With PBEsol, we obtain for GaP<sub>2</sub>Sb (space group #160) an electronic DOS in a window of about ±0.2 eV centered on the Fermi energy of 0.160 states/eV per atom and a mean Fermi speed of 4.780 10⁵ m/s. With PBEsol, we obtain for Br<sub>4</sub>CsK<sub>3</sub> (space group #221) an optical birefringence (extraordinary minus ordinary) of 0.000. With PBEsol, we obtain for Al<sub>3</sub>As<sub>2</sub>P (space group #119) (with the lattice vectors of Al<sub>3</sub>PSb<sub>2</sub>) an average nearest-neighbor distance ⟨d<sub>NN</sub>⟩ of 2.559 Å and an average As-site bond length (4 nearest neighbors) of 2.588 Å. Experimentally, unstrained IrSn (NiAs type, P63/mmc) has a = 3.988, c = 5.567 Å (298 K). Calculations on NiAs-type IrSn (under biaxial strain of +0.8% in the (0001) plane) with PBEsol yield an a-axis lattice constant of 4.012 Å, a unit-cell parameter c of 5.558 Å, a theoretical density of 13.33 g/cm³, an average nearest-neighbor distance ⟨d<sub>NN</sub>⟩ of 2.701 Å, a d<sub>min</sub>(Ir–first shell) of 2.701 Å and a d<sub>max</sub> from Ir to its first coordination shell of 2.779 Å. Calculations on mercury sulfide (HgS) (space group #152) with PBE yield an electronic DOS in a window of about ±0.2 eV centered on the Fermi energy of 0.311 states/eV per atom. Calculations on AlGaO<sub>3</sub> (space group #160) (under biaxial strain of +0.5% in the (0001) plane) with rev-vdW-DF2 (remark: without LO-TO splitting) yield a highest-frequency Γ mode without LO–TO splitting of 708 1/cm. Calculations on 2H-tin disulfide (space group #164) (under biaxial strain of -0.8% in the (0001) plane) with MACE-MPA-0+D3(BJ) (machine-learned potential) yield an E<sub>strained</sub> − E<sub>unstrained</sub> of 1.618 meV atom⁻¹ and an average of the two in-plane principal stresses (tension taken as positive) of -1.492 GPa. With PBEsol, we obtain for Al<sub>2</sub>AsInP<sub>2</sub> (space group #119) (under biaxial strain of -1.5% in the (001) plane) a strain along the (001) plane normal of 1.574 %. Measurements on unstrained LaCl3 (P63/m) find a band gap of 7.0 eV. Calculations on hexagonal lanthanum chloride (space group #176) (under biaxial strain of -3% in the (0001) plane) with HSE06 yield a theoretical smallest valence-to-conduction band gap at the same k-point of 5.936 eV. With r2SCAN, we obtain for hexagonal close-packed zirconium (under an applied pressure of 4 GPa) a (ρλ)_ab of 16.45 10⁻¹⁶ Ω m² and a (ρλ)_c of 10.93 10⁻¹⁶ Ω m². Calculations on zinc-blende ZnO (under biaxial strain of +4.5% in the (111) plane) with PET-OMAD-S (machine-learned potential) yield an E<sub>strained</sub> − E<sub>unstrained</sub> of 34.19 meV atom⁻¹ and an average of the two in-plane principal stresses (tension taken as positive) of 10.11 GPa. Calculations on rhombohedral antimony (under an applied pressure of 1 GPa) with LDA yield an intraband plasma frequency ω<sub>p</sub> (isotropic average) of 2.820 eV, a free-carrier plasma energy in the ab plane of 3.172 eV, a bare c-axis plasma frequency ω<sub>p</sub>,c of 1.932 eV, an orientation-averaged ρλ product of 60.51 10⁻¹⁶ Ω m², a (ρλ)_ab of 50.06 10⁻¹⁶ Ω m² and a (ρλ)_c of 103.9 10⁻¹⁶ Ω m².